DFT results

crystal & symmetry & case & theory & calculated E$_{gap}$ [eV] & expt. \\
\hline
AsB & R-3m & constrained to the BP lattice & TASK & 0.65 & unstrained AsB (cubic (zinc blende), F-43m): band gap 1.82 eV (single crystal, 300 K, UV-visible absorption) \\
ordered Ge$_{0.25}$Si$_{0.75}$ & Pmmn & (001)-plane biaxial strain: -1.5% & hybrid DFT (HSE06) & 0.96 & - \\
ordered AlP$_{0.8}$Sb$_{0.2}$ & I-4 & - & evGW0@r2SCAN & 2.17 & - \\
Nb$_4$Si$_4$TaTi & P4/m & (001)-plane biaxial strain: +1% & TPSS & 0.00 & - \\
AlInY & P6$_3$/mmc & - & DFT-PBEsol & 0.00 & - \\
roquesite (CuInS$_2$) & - & (001)-plane biaxial strain: +1% & evGW0@r2SCAN & 0.48 & unstrained CuInS2 (I-42d): band gap 1.55 eV (bulk) \\
Cd4SSe2Te & Cm & - & GW (G0W0 from HSE06) & 1.62 & - \\
ordered In$_{0.75}$Ga$_{0.25}$Se & R3m & (0001)-plane biaxial strain: +1.5% & HISS & 1.12 & - \\